Computed values

At the r2SCAN level, Cd2OSe in P3m1 (at 1 GPa) shows an atomic volume of 21.6 Å³ per atom.
At the PET-OMAD-S (machine-learned potential) level, Cd2SnPbBi4 in I-4 shows a transverse sound velocity vt of the polycrystalline aggregate of 1.107 km s⁻¹ and an elastic-constant Debye temperature TD of 110.4 K.
At the optB88-vdW level, AgCu2AsTe4 in I-42m shows an average DOS within approximately ±0.2 eV of the Fermi level of 0.291 states/eV per atom.
At the r2SCAN level, Ba2ZnCu in P4/mmm shows a ρ_calc of 5.199 g/cm³, a mean nearest-neighbour distance of 3.458 Å, a lattice parameter along the a axis of 4.024 Å, a cell length c of 7.962 Å and a Zn-site bond length averaged over the 8 nearest neighbours of 3.501 Å.
According to PET-OMAD-S (machine-learned potential), HfZrGe2 in P4/mmm has a second-order elastic constant C44 of 27.90 GPa, a Poisson's ratio νH in the Hill approximation of 0.296, a longitudinal wave speed cL in a polycrystal of 4.629 km s⁻¹, a transverse sound velocity vt of the polycrystalline aggregate of 2.491 km s⁻¹ and an elastic-constant Debye temperature TD of 307.4 K.
According to SevenNet-l3i5 (machine-learned potential), InGa2Al2N5 in R3m (remark: without LO-TO splitting) has a highest phonon wavenumber at q = 0 (without LO–TO splitting) of 754 cm-1.
According to HSE06, Au2ZnSnSeTe3 in Cm has an atomic volume of 30.2 Å³ per atom.
At the PBEsol level, Ca3SrO4 in Cmmm (remark: doubtful) shows an average electron effective mass of 0.55 m0.
At the LAK level, face-centered cubic Ru shows an atomic volume of 14.1 Å³ per atom. As measured, Ru (P63/mmc) has a volume of 13.55 Å³/atom (diffraction).
At the PBEsol level, LaAuZnAl2 in I-4m2 shows an average DOS within approximately ±0.2 eV of the Fermi level of 0.409 states/eV per atom, a Drude ħω_p (rms average over x, y and z) of 5.219 eV, a Drude ħω_p (ab-plane component) of 5.050 eV, an ωp ∥ c of 5.542 eV, a direction-averaged ρλ of 13.96 10⁻¹⁶ Ω m² and a basal-plane ρλ of 15.24 10⁻¹⁶ Ω m².
At the WC level, SrCaN4 in C2 shows a formation energy from the elements of -0.85 eV per atom.
At the rVV10 level, TiNb2Au9 in P-3m1 (remark: doubtful: it includes the strain energy of another functional's geometry) shows a formation energy from the elements of 0.15 eV per atom.
At the PBEsol level, CuNi3In4 in Im-3m shows a formation energy from the elements of -0.07 eV per atom.
At the PET-OMat-S+D3(BJ) (machine-learned potential) level, B4 MgSe (uniaxially strained by +0.75% along [1-100]) shows a strain energy Es of 0.167 meV atom⁻¹ and a uniaxial stress (tension positive) of 0.290 GPa.
According to r2SCAN, HgCdS2 in Cm has a lowest q = 0 optical phonon frequency ν_opt (minus sign if imaginary) of 22.05 cm-1.
At the r2SCAN level, CaLi2Zn2 in I4/mmm (using the CaCu2Zn2 cell parameters) (remark: without LO-TO splitting) shows a highest phonon wavenumber at q = 0 (without LO–TO splitting) of 444 cm-1.
According to HISS, VNi6Bi in P4/mmm (-2% biaxial strain in the (001) plane) has an atomic volume of 11.8 Å³ per atom.
At the PBEsol level, NaGaVO4 in I-4 shows a bulk modulus of 42 GPa.
According to PET-OMat-S (machine-learned potential), SnPb4SeTe4 in C2/m has a transverse sound velocity vt of the polycrystalline aggregate of 1.583 km s⁻¹ and an elastic-constant Debye temperature TD of 162.7 K.
At the PET-OMat-S (machine-learned potential) level, Ti2V4CN5 in P3m1 shows a lowest q = 0 optical phonon frequency ν_opt (minus sign if imaginary) of 106.9 cm-1.
At the PBEsol level, Y2Co2RhGe in C2/m shows an average DOS within approximately ±0.4 eV of the Fermi level of 0.925 states/eV per atom, an isotropic shear modulus μ (Hill approximation) of 52.85 GPa, a modulus of elasticity (Hill average) of 141.2 GPa, a frequency of the highest optical mode at Γ in the computed cell of 291.8 cm-1, a ΔE_mix vs. R-3m Y2Rh3Ge and R-3m Y2Co3Ge of -0.591 meV atom⁻¹ and a Poisson's ratio νH in the Hill approximation of 0.336.
According to r2SCAN, LaSbO4 in Cmmm has a formation energy from the elements of -2.45 eV per atom.
At the HSE06 level, PbLaO2F in P21/m shows a lowest q = 0 optical phonon frequency ν_opt (minus sign if imaginary) of 59.40 cm-1.
According to HSE06, ScTaO4 in C2/c ((001) plane strained biaxially by -2.4%) (remark: without LO-TO splitting) has a highest phonon wavenumber at q = 0 (without LO–TO splitting) of 856 cm-1.